We ran r²SCAN+U on LaNi3O6 (space group C2/m) and found that its largest atomic moment is 0.99 μB, its magnetisation is 0.00 T and its lead of parallel spins over the best other order is -4 meV per magnetic atom.

We ran r2SCAN meta-GGA on Ca3FeSb (space group Pm-3m) and found that its largest atomic moment is 2.15 μB, its magnetisation is 0.00 T, its size of the spin polarisation at Fermi level is 0.00 % and its lead of parallel spins over the best other order is -15 meV per magnetic atom.

When CuFe4AlS8 (space group R3m) is calculated with r2SCAN meta-GGA (remark: the magnetic order is undecided), the largest atomic moment is 3.56 μB, the magnetisation is 0.00 T and the size of the spin polarisation at Fermi level is 0.00 %.

When alpha-copper pyrovanadate is calculated with r²SCAN+U, the largest atomic moment is 0.71 μB, the magnetisation is 0.00 T and the lead of parallel spins over the best other order is -3 meV per magnetic atom. Experiment gives it an ordered moment of 0.93 μB (for Cu, neutron diffraction).

When BaNi4F12 (space group Im-3) is calculated with r2SCAN meta-GGA, the largest atomic moment is 1.38 μB, the magnetisation is 0.31 T, the size of the spin polarisation at Fermi level is 100 % and the lead of parallel spins over the best other order is 39 meV per magnetic atom.

We ran r²SCAN+rVV10 on RbTlMn3Te4 (space group Pbam) and found that its largest atomic moment is 4.28 μB, its magnetisation is 0.00 T and its lead of parallel spins over the best other order is -236 meV per magnetic atom.

We ran r²SCAN+U on Y3Cu8MgO16 (space group P1) (remark: the magnetic order is undecided) and found that its largest atomic moment is 0.63 μB, its magnetisation is 0.04 T and its lead of parallel spins over the best other order is -2 meV per magnetic atom.

When TaCo4Ga3 (space group I4/mmm) is calculated with r2SCAN meta-GGA, the largest atomic moment is 0.84 μB, the magnetisation is 0.32 T, the size of the spin polarisation at Fermi level is 11 % and the lead of parallel spins over the best other order is 8 meV per magnetic atom.

When Rb3KLi2Fe2F12 (space group Pn-3m) is calculated with r2SCAN meta-GGA (remark: the magnetic order is undecided), the largest atomic moment is 4.03 μB, the magnetisation is 0.00 T and the lead of parallel spins over the best other order is -2 meV per magnetic atom.

When Nb2V4O9 (space group P-3c1) is calculated with r²SCANh, the largest atomic moment is 2.10 μB, the magnetisation is 0.00 T and the lead of parallel spins over the best other order is -216 meV per magnetic atom.

When CrWO4 (space group C2/m) is calculated with r2SCAN meta-GGA, the largest atomic moment is 2.34 μB, the magnetisation is 0.00 T and the lead of parallel spins over the best other order is -37.8 meV per magnetic atom.

When Co4InGe3 (space group R3) is calculated with r2SCAN meta-GGA, the largest atomic moment is 0.90 μB, the magnetisation is 0.33 T, the size of the spin polarisation at Fermi level is 100 % and the lead of parallel spins over the best other order is 17 meV per magnetic atom.